According to RPA@r2SCAN, AgCd2GaO4 in I-42m, tetragonal has a ΔH_f of -1.27 eV/atom.
According to hybrid DFT (HSE06), Sr2ZnAl6 in C2/m, monoclinic (on the lattice of Ca2ZnAl6) has a computed E_gap of 0.00 eV.
At the DFT (PBEsol) level, NaAlSnO4 in I-4, tetragonal (remark: doubtful) shows a hole eff. mass (directional harmonic avg.) of 4.899 m_e.
According to hybrid DFT (HSE06), FrPdSe2 in Cmcm has a volume per atom of 42.5 Å³ per atom.
At the DFT-LDA level, Ca2LaCu in P4mm, tetragonal shows a DOS within ~0.2 eV of E_F of 1.207 states/eV per atom and a Fermi velocity averaged over the Fermi surface of 2.233 10⁵ m/s.
At the MACE-MPA-0 (machine-learned potential) level, Ti2InP in P6_3/mmc, hexagonal shows a ΔH_f of -0.69 eV/atom.
According to hybrid DFT (HSE06), cubic CaSnO3 has a volume per atom of 12.9 Å³ per atom. In the lab, CaSnO3 (Pm-3m) shows a volume of 10.97 Å³/atom (diffraction).
At the DFT (PBEsol) level, RuRh7 in Fm-3m, cubic shows a lowest zone-center optical phonon frequency (negative if imaginary) of 130.7 1/cm, a λ_ep of 0.394 and an electron MFP at 300 K of 6.733 nm.